Within GW (G₀W₀@PBE), LiBaBi (P-6m2) is found to have a theoretical band gap of 0.81 eV.
TiTaNb2Co8 (R3m) ((0001) in-plane biaxial strain of -3%) was studied in MACE-MPA-0 (machine-learned potential), where its E(ε) − E(0) equals 25.77 meV atom⁻¹ and its half-trace of the in-plane stress tensor (compression negative) equals -11.48 GPa.
Sb2S3 (antimony sulfide) (R-3m) (+1% equibiaxial strain in (0001), other strain components zero) was studied in PBE+D3(BJ) (remark: doubtful: the gap is so narrow that the bands may be inverted), where its electron band mass equals 0.18 m0.
Na2Pd3Ni3Ge4 (P6/mmm) (under uniaxial strain of +0.5% in the [0001] direction) was studied in PET-OMat-S (machine-learned potential), where its E(ε) − E(0) equals 0.166 meV atom⁻¹ and its longitudinal stress in uniaxial tension (+) or compression (−) equals 0.647 GPa.
ordered Zr0.25Ti0.75O2 (C222) (sheared by +1.2% between the [100] and [010] axes) was studied in HSE06 (remark: doubtful: the cells may differ in a second way, such as a distortion that only some of them made, so their differences needn't come from the stated change), where its theoretical minimum direct band gap equals 3.784 eV.
Within PET-MAD-S 1.6 (machine-learned potential), CsRbPtCl3Br3 (R3m) is found to have a G_Hill of 6.63 GPa, a Hill Young's modulus EH of 16.76 GPa, a stiffness matrix element C11 of 21.83 GPa, a stiffness matrix element C12 of 7.63 GPa, a stiffness matrix element C13 of 6.18 GPa and a stiffness matrix element C33 of 23.03 GPa.
Within LDA, CaMgF4 (Cmmm) (under uniaxial strain of +1.2% in the [100] direction) is found to have an E(ε) − E(0) of 0.625 meV atom⁻¹ and a longitudinal stress in uniaxial tension (+) or compression (−) of 1.712 GPa.
Within WC, Li2AuGe (F-43m) is found to have a density of states within about 0.2 eV of the Fermi energy of 0.258 states/eV per atom and an average electron speed at the Fermi level of 9.732 10⁵ m/s.
Within PBE, Al2NP (P-4m2) (+2.4% biaxial strain in the (110) plane) is found to have a relative change in the (110) interplanar spacing of -2.228 %.
Within r²SCAN, TiTaRu2 (P4/mmm) is found to have a volume of 15.1 Å³ per atom.
In2GaAlSb4 (R3m) was studied in r²SCAN, where its volume equals 32.2 Å³ per atom.
Within LDA, fluorite cerium dioxide is found to have a volume of 12.9 Å³ per atom. In experiments on it, the volume is 13.20 Å³/atom (diffraction).